Calculated properties

With N12, we obtain for Ba2 Cu1 Li1 P2 (No. 187) an E_form of -0.7 eV per atom.

Calculations on Ag1 Au4 Ga1 (No. 65) with DFT-HSE06 yield an E_form of -0.1 eV per atom.

Calculations on TlBiTe (Pnma) with DFT-r2SCAN (remark: doubtful: it includes the strain energy of another functional's geometry) yield an E_form of -0.1 eV per atom.

Calculations on Ge1 Lu2 Te1 (No. 122) with r2SCAN+D3(BJ) yield an E_form of -0.7 eV per atom.

With DFT-PBEsol, we obtain for As1 C2 Cd1 Zr4 (No. 187) an E_form of -0.8 eV per atom.

Experimentally, NiGa (Pm-3m) has a formation enthalpy of -89.7 kJ/mol (give or take 0.02, by high-temperature direct synthesis calorimetry). Calculations on B2 NiGa with rSCAN yield an E_form of -0.4 eV per atom.

With DFT-HSE06, we obtain for NiAs-type ZrTe (remark: doubtful: it includes the strain energy of another functional's geometry) an E_form of -1.0 eV per atom.

Calculations on YTi2Ge4 (Immm) with DFT-r2SCAN yield an E_form of -0.5 eV per atom.

With PET-OMAD-S+D3(BJ) (machine-learned potential), we obtain for Ga1 In2 N3 (No. 115) an E_form of -0.2 eV per atom.

In the lab, Sb2 Te3 (rhombohedral, R-3m) shows a formation enthalpy of -56.5 kJ/mol (298 K). Calculations on Sb2 Te3 (No. 167) with DFT-HSE06 (remark: doubtful: it includes the strain energy of another functional's geometry) yield an E_form of 0.0 eV per atom.

With DFT-PBEsol, we obtain for Br3 Cl4 Cs4 I1 Sr2 (No. 38) an E_form of -2.2 eV per atom.

With MACE-MPA-0 (machine-learned potential), we obtain for Ba7 Li2 O40 P12 Pb2 (No. 2) an E_form of -2.7 eV per atom.

Calculations on CaLuSi2 (Amm2) with DFT (LDA) (remark: doubtful: it includes the strain energy of another functional's geometry) yield an E_form of -0.7 eV per atom.

Calculations on AuRh7 (Fm-3m) with DFT-PBEsol yield an E_form of 0.1 eV per atom.

With r2SCAN+SOC, we obtain for Hf4Ru5Zn (P4/mmm) (remark: doubtful: it includes the strain energy of another functional's geometry) an E_form of -0.7 eV per atom.

Calculations on RbCd4P2Sb (R-3m) with DFT-PBEsol yield an E_form of -0.2 eV per atom.

With DFT-HSE06, we obtain for AuCoS2 (R-3m) (remark: doubtful: it includes the strain energy of another functional's geometry) an E_form of -0.5 eV per atom.

With MS1, we obtain for Cu3 Ga1 Te4 (No. 121) (remark: doubtful: it includes the strain energy of another functional's geometry) an E_form of -0.2 eV per atom.

Calculations on RbKLiP (P21/m) with DFT-PBEsol yield an E_form of -0.4 eV per atom.

Calculations on Cd1 Cs2 S2 (No. 72) with DFT-HSE06 yield an E_form of -1.1 eV per atom.

Calculations on NiAs-type BeTe (P63/mmc) with DFT-r2SCAN yield an E_form of 0.1 eV per atom.

Calculations on Te6 Ti1 V1 Zr1 (No. 8) with DFT-r2SCAN (remark: not the ground state; doubtful: it includes the strain energy of another functional's geometry) yield an E_form of -0.8 eV per atom.

Calculations on La4 S7 Sb1 (No. 115) with DFT-PBEsol yield an E_form of -1.8 eV per atom.

With DFT-PBEsol, we obtain for CoNi5 (C2/m) an E_form of 0.0 eV per atom.

Calculations on Cl6 Ni1 Sr1 (No. 148) with SCAN+rVV10 yield an E_form of -1.4 eV per atom.

Calculations on S4 Sc4 Te3 (No. 12) with DFT-r2SCAN yield an E_form of -1.7 eV per atom.

Calculations on F5 Ge1 Sb1 (No. 1) with OFR2 (remark: doubtful: it includes the strain energy of another functional's geometry) yield an E_form of -2.1 eV per atom.

With DFT (LDA), we obtain for Cl1 Se1 Y1 (No. 59) (remark: doubtful: it includes the strain energy of another functional's geometry) an E_form of -2.2 eV per atom.

With vdW-DF3-opt2, we obtain for In1 Sc1 Y1 Zn1 (No. 215) (remark: doubtful: it includes the strain energy of another functional's geometry) an E_form of -0.4 eV per atom.

Calculations on Hf2Ir2Co2InGa (I-4) with DFT-r2SCAN (remark: doubtful: it includes the strain energy of another functional's geometry) yield an E_form of -0.5 eV per atom.

With OFR2, we obtain for Bi1 N6 Nb2 (No. 12) (remark: doubtful: it includes the strain energy of another functional's geometry) an E_form of 0.2 eV per atom.

Calculations on Co1 Cu1 In1 (No. 107) with DFT-PBEsol yield an E_form of 0.2 eV per atom.